Calculated properties

ordered Cd0.25Zn0.75Se0.5Te0.5 (Pm), -3.6% (010) biaxial strain; DFT (PBEsol); volume: 25.4 Å³/atom
Si3Al5 (Cmmm); hybrid DFT (HSE06); calculated VBM–CBM gap: 0.00 eV
PtFe2 (Cmmm); DFT (r2SCAN) (remark: without LO-TO splitting); highest Γ-point phonon frequency: 263 cm^-1
ordered Mg0.6Hg0.4S0.2Se0.8 (R3m); hybrid DFT (HSE06); volume: 26.9 Å³/atom
ordered ZnS0.625Te0.375 (P3m1); DFT (r2SCAN); unit-cell parameter a: 4.007 Å; lattice parameter c: 26.26 Å; crystal density: 4.850 g/cm3; average nearest-neighbor distance: 2.411 Å
Hg2ZnTe3 (I-4m2); DFT (PBEsol); frequency of the lowest Γ-point optical mode (negative values denote imaginary frequencies): 21.91 cm^-1; Tr(κ_L)/3 at room temperature: 1.682 W/m-K; lattice thermal conductivity perpendicular to the c axis at room temperature: 1.933 W/m-K; lattice thermal conductivity (κ_xx + κ_yy + κ_zz)/3 at room temperature with one isotope per element: 1.694 W/m-K
ZnCuIr2 (P4mm), -1.5% strain applied along the [100] axis; DFT (LDA); average DOS within approximately ±0.2 eV of the Fermi level: 0.696 states/eV per atom; average Fermi velocity: 3.779 10⁵ m/s; strain energy: 2.526 meV per atom; stress along the uniaxial loading direction (positive for tension): -4.395 GPa
Hg2ZnSSe2 (P3m1); r²SCAN+SOC; E_form: -0.44 eV per atom
Ag4NaBr5 (I4/mmm), (001) biaxial strain, ε_∥ = +1.6%, ε_⊥ = 0; vdW-DF-C09; strain energy: 4.035 meV per atom; average in-plane stress (σ_xx + σ_yy)/2 (tensile > 0): 1.642 GPa
In2Ba (Imma), -0.75% (001) biaxial strain; DFT (r2SCAN); average DOS within approximately ±0.2 eV of the Fermi level: 0.194 states/eV per atom; strain energy: 0.738 meV per atom; average in-plane stress (σ_xx + σ_yy)/2 (tensile > 0): -0.484 GPa
ordered Ca2N2Se0.5S0.5 (C2); OFR2 (remark: doubtful: it includes the strain energy of another functional's geometry); energy relative to the composition-weighted average of Ca2N2S and Ca2N2Se in their C2/c forms: 2.437 meV per atom
SnBrI3 (P21); DFT (LDA); bulk modulus: 8 GPa
ordered In0.4Al0.6Sb (R-3m); DFT (r2SCAN); calculated VBM–CBM gap: 0.00 eV
AlAuAgAsS4 (P1); DFT (PBEsol); bulk modulus: 41 GPa
Zn3PdRh2 (P4/mmm), +0.5% (100) biaxial strain; DFT (r2SCAN) (remark: without LO-TO splitting); highest Γ-point phonon frequency: 225 cm^-1
sodium indate (NaInO2) (I-42d); DFT (LDA); volume: 14.7 Å³/atom
palladium diantimonide (PdSb2) (Fm-3m); hybrid DFT (HSE06) (remark: without LO-TO splitting); highest Γ-point phonon frequency: 118 cm^-1
lithium gallium ditelluride (LiGaTe2) (R-3m); DFT (PBEsol) (remark: without LO-TO splitting); highest Γ-point phonon frequency: 252 cm^-1 [experimental value: LiGaTe2 (I-42d): highest zone-centre phonon = 340 cm⁻¹ (Raman and infrared spectra)]
Ca4LaYSe6 (C2/m); DFT (PBEsol); E_form: -1.99 eV per atom
fcc Ca (Fm-3m), +3% uniaxial strain along [111], other dimensions held; DFT (r2SCAN); average nearest-neighbor distance: 3.936 Å; smallest first-neighbour distance of calcium: 3.936 Å; first-shell Ca bond distance (max.): 4.015 Å
Sn3As2S6 (P-3); TM; average electron effective mass: 0.48 m0
H2Pb2Se2BrCl (Cm); hybrid DFT (HSE06) (remark: doubtful: it includes the strain energy of another functional's geometry); energy relative to the composition-weighted average of HPbSeBr and HPbSeCl in their C2/m forms: -0.517 meV per atom
ordered Mg0.25Cd0.75Se0.25Te0.75 (Pmm2), +2% strain applied along the [010] axis; DFT (r2SCAN) (remark: without LO-TO splitting); highest Γ-point phonon frequency: 260 cm^-1
NaH3N3C3O3Cl (R3m), -2.25% (0001) biaxial strain; DFT (PBEsol); strain energy: 2.702 meV per atom; average in-plane stress (σ_xx + σ_yy)/2 (tensile > 0): -1.427 GPa
Rb3LaBr6 (C2/m); DFT (r2SCAN); calculated minimum vertical band gap: 4.580 eV
Li2LaAlO4 (I-42m); DFT (LDA); average electron effective mass: 0.89 m0
Zr2PtAl3 (P3m1); vdW-DF-cx; average DOS within approximately ±0.2 eV of the Fermi level: 0.685 states/eV per atom
BiBa2Li2As (P-6m2); PBEsol+D3(BJ); calculated VBM–CBM gap: 0.47 eV
GaAlSb2 (P21/m); DFT (PBEsol); Debye temperature (elastic): 250.9 K
Sr3Al2Se6 (I4/mmm); DFT (PBEsol) (remark: without LO-TO splitting); highest Γ-point phonon frequency: 395 cm^-1
Zn2ZrSi (P4/mmm); r²SCAN+D3(BJ)-ATM; calculated VBM–CBM gap: 0.00 eV
arsenopyrite (iron arsenide sulfide); hybrid DFT (HSE06); calculated minimum vertical band gap: 1.631 eV [experimental value: band gap = 0.78 eV]